## CdZn3O4 (R-3m, #166)
MACE-MPA-0+D3(BJ) (machine-learned potential) results
stiffness matrix element C44: 59.38 GPa
νH: 0.344
aggregate compressional wave velocity VP: 5.923 km s⁻¹
polycrystalline transverse sound velocity: 2.887 km s⁻¹
elastic-constant Debye temperature TD: 438.1 K

## WAlC2 (P3m1, #156)
PET-OMat-S (machine-learned potential) results
remark: without LO-TO splitting
maximum zone-center phonon frequency (no LO-TO splitting): 781 cm^-1

## B2 NiMn (Pm-3m, #221), +1.6% [110] uniaxial strain
HSEsol results
density of states N(E) averaged over approximately EF ± 0.2 eV: 0.130 states/eV per atom
spin polarization near EF: 100 %
maximum local spin moment: 4.035 Bohr magnetons
strain energy: 1.966 meV/atom
applied uniaxial stress (σ > 0 for tension): 3.598 GPa

## Al5N2Sb2P (Cm, #8)
r2SCAN meta-GGA results
average nearest-neighbor distance around P (CN = 4): 2.376 Å
average nearest-neighbor distance around Sb (CN = 4): 2.628 Å

## TaCo2 (P-1, #2)
SevenNet-0 (machine-learned potential) results
volume: 12.7 Å³/atom
experimental value: TaCo2 (Fd-3m): volume = 12.59 Å³/atom (diffraction)

## MgCd2Be2Te5 (I-4m2, #119), shear strain of +2.25% between the [001] and [110] directions
r²SCAN0 results
calculated band gap: 3.38 eV

## LaRu2Ge2 (I4/mmm, #139)
SCAN+rVV10 results
density of states N(E) averaged over approximately EF ± 0.2 eV: 0.399 states/eV per atom

## La2InGa3Al4 (Amm2, #38), -1.6% [001] uniaxial strain
r2SCAN meta-GGA results
volume: 21.2 Å³/atom

## Zn3SeC3 (P-6m2, #187)
r2SCAN meta-GGA results
density of states N(E) averaged over approximately EF ± 0.2 eV: 0.253 states/eV per atom

## InAlB2N4 (Pm, #6)
DD-RSH-CAM results
calculated minimum direct band gap: 3.916 eV

## InHF2 (C2/m, #12)
r2SCAN meta-GGA results
direction-averaged optical dielectric constant: 2.807
static refractive index n(0) averaged over directions: 1.675

## Al3As2Sb (Imm2, #44), under biaxial strain of +1.5% in the (010) plane
r2SCAN meta-GGA results
a: 4.195 Å
b-axis lattice constant: 12.30 Å
c-axis length: 5.927 Å
mass per unit volume: 3.829 g/cm³
mean distance to the closest neighbouring atom: 2.505 Å
smallest first-neighbour distance of antimony: 2.653 Å

## Al2B4N5As (R3, #146)
N12 results
me*: 1.20 m_e

## FeSn4 (I4/mmm, #139)
optPBE-vdW results
formation enthalpy: 0.09 eV atom⁻¹

## CaIr2SiP (I4mm, #107)
DFT (PBEsol) results
volume: 15.9 Å³/atom

## Ir3Ge (I4/mcm)
HISS results
density of states N(E) averaged over approximately EF ± 0.4 eV: 0.368 states/eV per atom
highest Gamma-point phonon wavenumber of the calculated cell: 300.6 cm^-1

## Sn3Pb2Si3 (P3m1), +1% biaxial strain in the (10-10) plane
DFT (PBEsol) results
remark: doubtful: the k-mesh, or the interpolation on it, may be too coarse; without LO-TO splitting
maximum zone-center phonon frequency (no LO-TO splitting): 310 cm^-1

## PbSnS2 (R-3m, #166)
TM results
formation enthalpy: -0.54 eV atom⁻¹

## Sr3ZrAl2O9 (P-3m1, #164)
HSE06 hybrid DFT results
density of states N(E) averaged over approximately EF ± 0.4 eV: 0.392 states/eV per atom

## HfMoS3Te (P3m1, #156)
HSE06 hybrid DFT results
density of states N(E) averaged over approximately EF ± 0.2 eV: 0.123 states/eV per atom

## PrCoSi (P4/nmm)
DFT (PBEsol) results
a: 3.942 Å
c-axis length: 6.746 Å
mass per unit volume: 7.219 g/cm³
mean distance to the closest neighbouring atom: 2.521 Å
experimental value: a = 4.035, c = 6.934 Å (PbFCl type)

## LiAg2AlF6 (Fm-3m, #225)
MS0 results
calculated minimum direct band gap: 2.924 eV

## zinc-blende cuprous bromide, under 2 GPa pressure
HSE06 hybrid DFT results
a: 5.653 Å
mass per unit volume: 5.274 g/cm³
mean distance to the closest neighbouring atom: 2.448 Å
smallest first-neighbour distance of bromine: 2.448 Å
distance from Br to its farthest first-shell neighbor: 2.448 Å
(V − V0)/V0: -4.601 %
experimental value: CuBr (zincblende, F-43m) at ambient pressure: a = 5.691 Å; CuBr (γ, F-43m) at ambient pressure: density = 5.137 g/cm³ (289 K, pycnometry)

## LiRuAs (P-62m)
MACE-MPA-0 (machine-learned potential) results
remark: without LO-TO splitting
maximum zone-center phonon frequency (no LO-TO splitting): 371 cm^-1